cubic zinc dioxide, B incorporated on the Zn sublattice, site fraction 1/8 | DD-r²SCANH | calculated widest gap in the density of states around EF: 3.784 eV | calculated occupied-unoccupied gap: 3.784 eV | total spin moment per cell: 1 Bohr magnetons | maximum spin magnetic moment on a single atom: 0.470 Bohr magnetons [experimental value: ZnO2 (Pa-3): band gap 4.6 eV (nanostructure, optical absorption)]